Simulation summary

perovskite-type RbNbO₃ (Amm2), under biaxial strain of -3% in the (001) plane by DFT-PBE => calculated minimum vertical band gap 3.739 eV
AgSbS₂ (R3̄) by PET-MAD-S 1.6 (machine-learned potential) => average volume per atom 23.5 A^3/atom [experimental value: AgSbS2 (C2/c): volume 23.17 Å³/atom (diffraction)]
GaBAsSb (R3m) by DFT-PBEsol => formation energy from the elements 0.07 eV per atom
indium aluminum nitride (InAl₃N₄) (P3m1), under biaxial strain of -2% in the (0001) plane by DFT-PBEsol => mh* (harmonic average over directions) 0.758 m0, elastic strain energy 11.51 meV atom⁻¹, mean in-plane stress (negative in compression) -8.024 GPa